## triclinic C5H10N2O7P2 (P-1), at a pressure of 6 GPa
r2SCAN+D3(BJ) results
mean electron effective mass: 3.53 electron masses

## tetragonal In1 Ta8 (I4/mmm)
DFT-PBEsol results
lowest optical phonon at the zone centre (negative if imaginary): 68.68 cm⁻¹

## monoclinic ordered Mg0.25Hg0.75Se (Pc)
DFT-r2SCAN results
volume: 28.8 Å³ per atom

## Pb5HgS6 (C2/m), +1.6% biaxial strain in the (001) plane, other dimensions held
DFT-r2SCAN results
computed smallest direct gap: 1.298 eV

## monoclinic Ag2 Al5 Cu2 Ni1 (Cm)
DFT-HSE06 results
remark: doubtful: it includes the strain energy of another functional's geometry
formation energy: -0.22 eV per atom

## orthorhombic Al1 Pb1 Pd6 (Amm2)
DFT-r2SCAN results
density: 11.52 g/cm³
mean distance to the nearest neighbour: 2.727 Å
lattice constant a: 7.858 Å
lattice constant b: 5.652 Å
lattice constant c: 16.99 Å
mean distance from the Pb site to its 12 nearest neighbours: 2.862 Å

## orthorhombic ordered In0.5Ga0.5P0.5As0.5 (Pmm2), biaxial ε_∥ = -0.8%, (001) plane
mBEEF results
computed band gap: 0.76 eV

## orthorhombic Al1 Pb3 Pd2 (Fmm2)
DFT-PBEsol results
density: 11.24 g/cm³
mean distance to the nearest neighbour: 2.821 Å
lattice constant a: 5.720 Å
lattice constant b: 9.191 Å
lattice constant c: 9.685 Å
mean distance from the Al site to its 15 nearest neighbours: 3.306 Å

## monoclinic ordered TiTaSe3.5Te0.5 (Pm)
rev-vdW-DF2 results
volume: 22.4 Å³ per atom

## Hf2NbSe6 (C2/m)
r2SCAN+D3(BJ) results
formation energy: -1.32 eV per atom

## orthorhombic O6 Pb1 V2 (Pmma)
DFT-PBEsol results
formation energy: -2.06 eV per atom
experiment: O6 Pb1 V2 (Pnma): formation enthalpy -1842 kJ/mol (room-temperature solution calorimetry)

## CdI2-type SiS2
r2SCAN+D3(BJ) results
volume: 18.0 Å³ per atom
experiment: SiS2 (I-42d): volume 21.34 Å³/atom (diffraction)

## orthorhombic As3 Fe1 O7 (C2221)
DFT-HSE06 results
remark: not the ground state
largest spin moment on one atom: 1.157 μB

## rhombohedral Hg1 S1 Sn1 Te1 (R3m)
DFT-PBEsol results
density of states within about 0.2 eV of the Fermi level: 0.261 states/eV per atom

## La2Ru3CoAl4 (P-4m2)
optB88-vdW results
density of states within about 0.2 eV of the Fermi level: 0.514 states/eV per atom

## tetragonal Cr1 Fe5 Zn2 (I4/mmm)
DFT-r2SCAN results
remark: doubtful: it relaxed to a cell whose proportions differ from the given one's by over 8%
net magnetic moment: 1.20 μB per atom

## rhombohedral Cd6 Hg1 S7 (R3m)
PET-OMAD-S+D3(BJ) (machine-learned potential) results
formation energy: -0.60 eV per atom

## rhombohedral Ag1 In1 Se2 (R-3m), +1.2% [0001]/[11-20] shear strain
DFT (LDA) results
density of states within about 0.2 eV of the Fermi level: 0.322 states/eV per atom
mean Fermi velocity: 4.006 10⁵ m/s

## tetragonal Co1 F4 Rb2 (I4/mmm), +2% uniaxial strain parallel to [110]
r2SCAN-L results
largest spin moment on one atom: 2.723 μB

## rhombohedral Pd1 Pt3 Te8 (R-3m)
rev-vdW-DF2 results
density of states within about 0.4 eV of the Fermi level: 0.410 states/eV per atom

## tetragonal Co1 Ni2 W1 (I4/mmm)
DFT-r2SCAN results
lattice constant a: 3.504 Å
lattice constant c: 7.478 Å
density: 13.03 g/cm³
mean distance to the nearest neighbour: 2.478 Å

## cubic Fe1 Ir2 Mg1 (Fm-3m)
PET-OMat-S (machine-learned potential) results
shear modulus (Hill average): 95.82 GPa
Young's modulus (Hill average): 248.5 GPa
elastic constant C11: 294.8 GPa
elastic constant C12: 158.0 GPa
elastic constant C44: 120.1 GPa
Poisson's ratio (Hill average): 0.297

## LiSn2Cl5 (P1), +3% biaxial strain in the (001) plane, other dimensions held
DFT-HSE06 results
computed band gap: 3.41 eV

## FeCo2Rh (I-4m2)
DFT-r2SCAN results
net magnetic moment: 1.91 μB per atom